DFT results

According to r2SCAN+U, NiCr₃(OH)₆Cl₂ (space group R3̄m, no. 166) has a Ni 3d orbital occupancy per atom of 8.2, a barycentre of the filled part of the Ni 3d band referenced to the valence band edge Ev of -4.21 eV, a Cr 3d orbital occupancy per atom of 4.4, a barycentre of the filled part of the Cr 3d band referenced to the valence band edge Ev of -1.54 eV, an O 2p orbital occupancy per atom of 5.1 and a barycentre of the filled part of the O 2p band referenced to the valence band edge Ev of -5.65 eV.
According to DFT-r2SCAN, Sr₄Mg₃Pd₂ (space group C2/m, no. 12) has an unscreened intraband plasma energy of 3.21 eV, a lowest principal unscreened plasma frequency of 3.02 eV, a first (lowest) plasmon energy of 8.07 eV, a −Re(ε)/Im(ε) at a wavelength of 633 nm of 1.1, a solar-weighted absorptance of an optically thick sample of 33 % and a fraction of daylight transmitted by a 10-nm-thick film of 49 %.
According to DFT-r2SCAN, Mg3Pd2Au (space group P4/mmm) has an electric field gradient Vzz at Pd of 1.55 ×10²¹ V/m², an asymmetry parameter η of the Pd EFG tensor of 0.00, a Pd quadrupolar coupling constant CQ (absolute value) of 24.8 MHz and a maximum palladium nuclear quadrupole resonance (NQR) frequency of 7.43 MHz.
According to DFT-r2SCAN, TlCuSe2 (space group I-42d) has a K0 of 54 GPa.
According to DFT-r2SCAN, La8CoAg2 (space group C2/m) has an electric field gradient Vzz at Co of -1.12 ×10²¹ V/m², an asymmetry parameter η of the Co EFG tensor of 0.56, a Co quadrupolar coupling constant CQ (absolute value) of 11.4 MHz, a maximum cobalt nuclear quadrupole resonance (NQR) frequency of 2.35 MHz, an electric field gradient Vzz at Ag of 8.39 ×10²¹ V/m² and an asymmetry parameter η of the Ag EFG tensor of 0.52.
At the r2SCAN shifted to the HSE06 gap level, CuCd2V2O8 (space group P-1) shows a static refractive index n(0) of 2.04, an optical permittivity ε_opt of 4.15, an index of refraction n for 589 nm light of 2.10, a long-wavelength birefringence of 0.138, a birefringence Δn at 589 nm of 0.167 and an Abbe no. of 24.
At the r2SCAN+rVV10 level, Y₂PdTe₃ (space group Pnma, no. 62) shows an E_above_hull of 43 meV per atom, a cohesion energy of 4.83 eV atom⁻¹, a mass per unit volume of 6.96 g/cc and a SOC-corrected formation energy of -1.376 eV atom⁻¹.
According to r2SCAN+rVV10, ScInTe₂ (space group R3̄m, no. 166) has a minimum scandium–tellurium bond distance d_min of 2.94 Å and a minimum indium–tellurium bond distance d_min of 3.32 Å.
According to DFT-HSE06, GaTiVO₆ (space group P4₂nm, no. 102) has a computed band-gap energy of 2.41 eV.
According to r2SCAN+rVV10, CuSbSe₂ (space group Pm, no. 6) has an elastic stiffness constant C11 of 33.6 GPa, an elastic stiffness constant C12 of 28.3 GPa, an elastic stiffness constant C13 of 21.5 GPa, an elastic stiffness constant C22 of 96.4 GPa, an elastic stiffness constant C23 of 30.4 GPa and an elastic stiffness constant C33 of 74.2 GPa.
According to DFT-r2SCAN, ordered Cs₀.₇₅K₀.₂₅F (space group Cmmm, no. 65) has a minimum potassium–fluorine bond distance d_min of 2.78 Å and a minimum cesium–fluorine bond distance d_min of 2.93 Å.
According to DFT-r2SCAN, CaSeO₄ (space group P2₁/c, no. 14) has a bandgap (r2SCAN, SOC not included) of 4.72 eV.
At the DFT-r2SCAN level, Lu₃O₄Br (space group Cmcm, no. 63) shows a conduction-band density-of-states effective mass of 0.38 m₀, a conduction band effective density of states Nc at 300 K of 5.8e+18 cm^-3, an E_CB2 − E_CB1 of 0.81 eV, an effective hole mass of 3.2 m₀, a valence-band density-of-states effective mass of 3.2 m₀ and an effective density of states for holes at T = 300 K of 1.4e+20 cm^-3.
At the DFT-r2SCAN level, YGa₂ (space group I4₁/amd, no. 141) shows an atomic volume of 20.9 Å3/atom. In the lab, YGa2 (P6/mmm) shows a volume of 21.10 Å³/atom (diffraction).
At the DFT-r2SCAN level, Ca₃AuZn (space group C2/m, no. 12) shows a Ca 3d partial density of states at the Fermi level per eV per Ca atom of 0.62, an Au 5d partial density of states at the Fermi level per eV per Au atom of 0.030 and a Zn 3d partial density of states at the Fermi level per eV per Zn atom of 0.006.
At the DFT-r2SCAN level, Fe₄CoPd₁₅ (space group P4/mmm, no. 123) shows an enthalpy of formation of -0.12 eV atom⁻¹.
At the DFT-r2SCAN level, LiVTe2 (space group C2/m) shows an atomic volume of 23.5 Å3/atom.
According to DFT-r2SCAN, Ba₂Au₅Al (space group I4mm, no. 107) has an enthalpy of formation of -0.66 eV atom⁻¹.
According to r2SCAN+rVV10 shifted to the HSE06 gap, C₁₀H₁₀N₆O (space group C2/c, no. 15) has a refractive index n for 589 nm light polarised at 28° to the c axis of 1.55, a n (E ∥ b, λ = 589 nm) of 1.86 and a refractive index at 589 nm for light polarized at 18° to a of 2.08.
According to r2SCAN+rVV10 shifted to the HSE06 gap, C₁₄H₁₉NO₃S (space group P1̄, no. 2) has a static refractive index n(0) of 1.72, an optical permittivity ε_opt of 2.95, an index of refraction n for 589 nm light of 1.75, a long-wavelength birefringence of 0.192, a birefringence Δn at 589 nm of 0.215 and an Abbe no. of 34.
According to DFT-r2SCAN, NbMn₂ (space group P6₃/mmc, no. 194) has a magnetization M of 0.00 Bohr magnetons per atom.
According to DFT-r2SCAN, Li₈SbS₆ (space group R3̄, no. 148) has an E_above_hull of 67 meV per atom, a cohesion energy of 3.40 eV atom⁻¹, a mass per unit volume of 2.42 g/cc and a SOC-corrected formation energy of -1.209 eV atom⁻¹.
At the DFT-HSE06 level, Ba3Ti3O6(BO3)2 (space group P-62m) shows a computed direct band gap of 4.15 eV and a computed E_gap with SO coupling of 3.72 eV.
At the r2SCAN+rVV10 level, Rb₂MgPu₂Se₆ (space group C2/m, no. 12) shows a minimum magnesium–selenium bond distance d_min of 2.79 Å, a minimum plutonium–selenium bond distance d_min of 2.82 Å and a minimum rubidium–selenium bond distance d_min of 3.42 Å.